{"formula": "Ra2CdO3", "sg": "Imm2", "xc": "DFT-HSE06", "calculated E_gap [eV]": 1.8}
{"formula": "BeSiN2", "sg": "Pmc2_1, No. 26", "xc": "DFT-HSE06", "calculated E_gap [eV]": 5.6}
{"formula": "zinc blende BeSe", "sg": "F-43m, No. 216", "xc": "evGW0", "calculated E_gap [eV]": 4.2, "measured": "band gap = 4.0 eV"}
{"formula": "MgGa2GeN4", "sg": "I-42m, No. 121", "xc": "DFT-HSE06", "calculated E_gap [eV]": 3.4}
{"formula": "BaCu2Se2", "sg": "I4/mmm, No. 139", "xc": "DFT-r2SCAN", "calculated E_gap [eV]": 0.7, "measured": "BaCu2Se2 (Pnma): band gap = 1.8 eV (powder, 295 K, diffuse reflectance)"}
{"formula": "WMoSe2S2", "sg": "Cmc2_1, No. 36", "xc": "HSE06+D3", "calculated E_gap [eV]": 1.7, "measured": "WMoSe2S2 (alloy, P63/mmc): optical gap = 1.74 eV (nanostructure, UV-Vis absorbance)"}
{"formula": "Zn2SiO4-III", "xc": "DFT-HSE06", "calculated E_gap [eV]": 4.7, "measured": "Zn2SiO4 (willemite, R-3): band gap = 5.4 eV"}
{"formula": "RbTe3", "sg": "Cmcm, No. 63", "xc": "r2SCAN+rVV10", "calculated E_gap [eV]": 0.0}
{"formula": "TlAgZn7Be7S16", "sg": "P1, No. 1", "xc": "r2SCANh", "calculated E_gap [eV]": 1.8}
{"formula": "Cu3AsS4", "sg": "I-42m", "xc": "HSE06+D3", "calculated E_gap [eV]": 1.2, "measured": "band gap = 1.2 eV"}
{"formula": "HgAs2O6", "sg": "P-31m, No. 162", "xc": "DFT-HSE06", "calculated E_gap [eV]": 2.6}
{"formula": "monoclinic WO3", "sg": "P2_1/c, No. 14", "xc": "r2SCAN+U", "calculated E_gap [eV]": 2.2, "measured": "band gap = 2.8 eV (approximate)"}
{"formula": "TmAg3Cl6", "sg": "R-3, No. 148", "xc": "DFT-HSE06", "remark": "4f levels left out", "calculated E_gap [eV]": 4.1}
{"formula": "Y4Hf5N10", "sg": "R-3m", "xc": "DFT-PBEsol", "calculated E_gap [eV]": 0.0}
{"formula": "MgCdSi2As4", "sg": "Pc, No. 7", "xc": "r2SCANh", "calculated E_gap [eV]": 2.0}
{"formula": "ZnO", "sg": "I-43m", "xc": "DFT-HSE06", "calculated E_gap [eV]": 3.0, "measured": "ZnO (wurtzite, P63mc): band gap = 3.37 eV (bulk)"}